First-principles data

| Crystal | Space group | Case | Theory | Result | observed |
|---|---|---|---|---|---|
| AgC2SnTi4 | P-6m2, hexagonal | with the lattice vectors of MgTi4SnC2 | HSE06 | density of states N(E) averaged over approximately EF ± 0.2 eV 0.452 states/eV per atom | - |
| Se3Ti2 | R-3c, rhombohedral | +1% biaxial (0001) strain at constant perpendicular cell length | r2SCAN | density of states N(E) averaged over approximately EF ± 0.2 eV 0.524 states/eV per atom; energy relative to the unstrained structure 1.415 meV atom⁻¹; direction-averaged in-plane stress σip (positive for tension) 1.374 GPa | - |
| Al2BiSe | R-3m, rhombohedral | - | rev-vdW-DF2 | density of states N(E) averaged over approximately EF ± 0.2 eV 0.376 states/eV per atom; polycrystalline shear modulus in the Voigt-Reuss-Hill approximation 24.46 GPa; VRH Young's modulus 63.76 GPa; c11 84.58 GPa; c12 37.49 GPa; c13 40.21 GPa | - |
| YNi2B2C | I4/mmm | +2.4% biaxial strain in the (100) plane, other dimensions held | PBEsol | density of states N(E) averaged over approximately EF ± 0.2 eV 0.530 states/eV per atom; Drude ħω_p (rms average over x, y and z) 4.528 eV; (ρλ)_avg over directions 9.905 10⁻¹⁶ Ω m²; energy relative to the unstrained structure 15.82 meV atom⁻¹; direction-averaged in-plane stress σip (positive for tension) 9.434 GPa | unstrained YNi2B2C (I4/mmm): plasma energy = 4.25 eV (reflectance and EELS) |